Simulation summary

compound, space group, system, functional, result, experimental value
Ti3B5C, P-62m, -, PBE, net magnetization 0.00 μ_B/atom, -
CaLaRu2Rh2, Imm2, -, r2SCAN, net magnetization 0.00 μ_B/atom, -
IPRu, P2₁3, -, r2SCAN, ρ_calc 7.53 g/cc; formation energy with respect to competing phases 334 meV/atom; cohesive energy E_c 3.75 eV/atom, -
AsO₆PdV, P312, -, r²SCAN+U, maximum on-site magnetic moment 1.25 μB; magnetization 0.00 T; energy gain of the FM state over the most stable alternative spin configuration -40 meV per magnetic atom, -
Ga₂LiPt, Fm3̄m, -, r2SCAN, atomic volume 14.2 A^3/atom, volume = 13.87 Å³/atom (diffraction)
AuLiS, Cmme, "gap: HSE06, wavelength: 589, thickness: 500", "r²SCAN+rVV10 with independent particles and HSE06's gap, at 589 nm", refractive index at 589 nm (for photon energies below the direct gap) 2.68; double refraction at 589 nm (if that is longer than the direct-gap wavelength) 0.431, -
MgO₂V, R3̄m, temperature: 1600, PET-OMat, mean linear thermal expansion coefficient from 300 to 1600 K by molecular dynamics with a universal interatomic potential 16.2 10⁻⁶/K; difference between the highest and lowest axial thermal expansion coefficients over 300–1600 K from molecular dynamics with a universal machine-learning potential 4.4 10⁻⁶/K, -
titanium orthosilicate, I4₁md, -, HSE06, ΔH_f -2.88 eV/atom, -